Zn3CdS4 in Amm2 by SevenNet-l3i5 (machine-learned potential) → lowest zone-centre optic mode frequency (negative when imaginary) 31.71 cm⁻¹
PbSi₃C₃Sn in Pm, #6, under biaxial strain of +2% in the (001) plane by DFT-PBEsol → lowest zone-centre optic mode frequency (negative when imaginary) 67.10 cm⁻¹
AgAcPH in P4/nmm, #129, [100]–[001] shear strain: +2.4% by SevenNet-0 (machine-learned potential) → lowest zone-centre optic mode frequency (negative when imaginary) 55.83 cm⁻¹
CaHgO₂ in P6₃/mmc, #194 by DFT-r2SCAN → lowest zone-centre optic mode frequency (negative when imaginary) 17.96 cm⁻¹, Tr(κ_L)/3 at 300 K 16.95 W/mK, basal-plane (⊥ c) lattice thermal conductivity at T = 300 K 15.47 W/mK, phonon thermal conductivity along the c-axis at 300 K 19.90 W/mK, κ_l,avg (300 K, no isotope scattering) 17.28 W/mK
Al3BN2P2 in P-4m2 by optB88-vdW → lowest zone-centre optic mode frequency (negative when imaginary) 176.9 cm⁻¹
K₄CdP₂ in R3̄m, #166 by DFT-r2SCAN → lowest zone-centre optic mode frequency (negative when imaginary) 51.38 cm⁻¹, Tr(κ_L)/3 at 300 K 1.343 W/mK, basal-plane (⊥ c) lattice thermal conductivity at T = 300 K 1.371 W/mK, phonon thermal conductivity along the c-axis at 300 K 1.289 W/mK, κ_l,avg (300 K, no isotope scattering) 1.349 W/mK
BaAs3 in C2/m by DFT-r2SCAN → lowest zone-centre optic mode frequency (negative when imaginary) 42.83 cm⁻¹
Al₃B₂NAs₄ in R3m, #160 by DFT-PBEsol → lowest zone-centre optic mode frequency (negative when imaginary) 56.96 cm⁻¹
YFBr2 in P63/mmc by rVV10 → lowest zone-centre optic mode frequency (negative when imaginary) 20.95 cm⁻¹
ordered TiW₀.₅Mo₀.₅SSe₃ in Pmm2, #25 by rVV10 → lowest zone-centre optic mode frequency (negative when imaginary) 20.02 cm⁻¹
Tl3BiSe3 in R3m by DFT-PBEsol → lowest zone-centre optic mode frequency (negative when imaginary) 29.68 cm⁻¹
HfPt₂Ga in P6₃/mmc, #194, under biaxial strain of -0.75% in the (112̄0) plane by DFT-HSE06 → lowest zone-centre optic mode frequency (negative when imaginary) 62.63 cm⁻¹
ZnHgTe2 in P3m1 by SevenNet-l3i5+D3(BJ) (machine-learned potential) → lowest zone-centre optic mode frequency (negative when imaginary) 14.58 cm⁻¹
SeOF₂ in P2₁/m, #11 by r2SCAN+D3(BJ) → lowest zone-centre optic mode frequency (negative when imaginary) 55.24 cm⁻¹
NaScS₂ in P3̄m1, #164 by PET-OMat-S (machine-learned potential) → lowest zone-centre optic mode frequency (negative when imaginary) 111.2 cm⁻¹
CaCu₂SiS₄ in I4̄2m, #121 by DFT-PBEsol → lowest zone-centre optic mode frequency (negative when imaginary) 57.31 cm⁻¹, orientationally averaged electronic relative permittivity ε_r,∞ 7.069, directionally averaged long-wavelength refractive index 2.659
ordered Hf₀.₅Zr₀.₅S₁.₅Se₀.₅ in Pm, #6, +2% uniaxial deformation along [001], cell otherwise fixed by r2SCAN+D3(BJ) → lowest zone-centre optic mode frequency (negative when imaginary) 62.11 cm⁻¹
Ruddlesden-Popper Sr₂TiO₄ in I4/mmm, #139, [001]–[110] shear strain: +1.5% by DFT-PBEsol → lowest zone-centre optic mode frequency (negative when imaginary) 113.9 cm⁻¹, Tr(κ_L)/3 at 300 K 5.349 W/mK, basal-plane (⊥ c) lattice thermal conductivity at T = 300 K 5.780 W/mK, phonon thermal conductivity along the c-axis at 300 K 4.488 W/mK, κ_l,avg (300 K, no isotope scattering) 5.367 W/mK [experiment: Sr2TiO4 (I4/mmm): thermal conductivity 2.9 W/(m K) (film, 200 nm, along c, 295 K, time-domain thermoreflectance)]
Sr₂Mg₃O₅ in Immm, #71 by DFT-r2SCAN → lowest zone-centre optic mode frequency (negative when imaginary) -89.70 cm⁻¹
RbBrCl2 in R-3m by PET-MAD-S 1.6 (machine-learned potential) → lowest zone-centre optic mode frequency (negative when imaginary) 58.36 cm⁻¹
CaBi2ZrO6 in R3, at 6 GPa by DFT-r2SCAN → lowest zone-centre optic mode frequency (negative when imaginary) 83.46 cm⁻¹, orientationally averaged electronic relative permittivity ε_r,∞ 5.358, directionally averaged long-wavelength refractive index 2.315, Δn (n_e − n_o) -0.079
LaInF₆ in Fm3̄m, #225, under biaxial strain of +1% in the (001) plane by DFT-HSE06 → lowest zone-centre optic mode frequency (negative when imaginary) 45.81 cm⁻¹
Y₂ScInO in P4/mmm, #123 by MACE-MPA-0 (machine-learned potential) → lowest zone-centre optic mode frequency (negative when imaginary) 101.8 cm⁻¹
CoPd₃ in Pm3̄m, #221 by EAM (force field) → lowest zone-centre optic mode frequency (negative when imaginary) 138.4 cm⁻¹
AgPt₂Cu in Pmmm, #47 by DFT-PBEsol → lowest zone-centre optic mode frequency (negative when imaginary) 67.20 cm⁻¹
Al₅N₂As₃ in Imm2, #44 by DFT-PBEsol → lowest zone-centre optic mode frequency (negative when imaginary) 86.37 cm⁻¹
La3ZnIn2 in P4/mmm by PET-MAD-S 1.6 (machine-learned potential) → lowest zone-centre optic mode frequency (negative when imaginary) 45.48 cm⁻¹
MgB₂GeO₆ in R3̄, #148, under biaxial strain of +3% in the (112̄0) plane by DFT-r2SCAN → lowest zone-centre optic mode frequency (negative when imaginary) 233.8 cm⁻¹, orientationally averaged electronic relative permittivity ε_r,∞ 3.155, directionally averaged long-wavelength refractive index 1.776
CdGeP₂ chalcopyrite, under biaxial strain of -1% in the (110) plane by DFT-HSE06 → lowest zone-centre optic mode frequency (negative when imaginary) 65.59 cm⁻¹
KRbH2F4 in I422 by PET-MAD-S 1.6 (machine-learned potential) → lowest zone-centre optic mode frequency (negative when imaginary) 74.43 cm⁻¹
YC₃O₆H₃ in R3m, #160 by DFT-r2SCAN → lowest zone-centre optic mode frequency (negative when imaginary) 140.7 cm⁻¹, orientationally averaged electronic relative permittivity ε_r,∞ 2.959, directionally averaged long-wavelength refractive index 1.720, Δn (n_e − n_o) -0.012
ordered SrGe₀.₅Si₀.₅N₂ in I4̄, #82 by r2SCAN+D3(BJ) → lowest zone-centre optic mode frequency (negative when imaginary) 135.8 cm⁻¹, orientationally averaged electronic relative permittivity ε_r,∞ 4.984, directionally averaged long-wavelength refractive index 2.232, Δn (n_e − n_o) -0.092